Measurements on BiNbO4 (P-1) find an optical gap of 3.36 eV (at an unstated temperature, by diffuse reflectance, on a polycrystal). When triclinic bismuth niobate is calculated with hybrid DFT (HSE06), the theoretical Eg^dir is 3.83 eV.
We ran HSE06+D3 on TlIn₇P₈S₃₂ (P2) and found that its net spin moment is 0.00 Bohr magnetons per atom.
When Ti16Os16Ir16Ga15Ge (Cm) is calculated with DFT (r2SCAN) (remark: the magnetic order is undecided), the net spin moment is 0.01 Bohr magnetons per atom.
When NaTl₄In₅Se₁₀ (R3̄m) is calculated with r2SCAN+rVV10, the E_f is -0.72 eV per atom.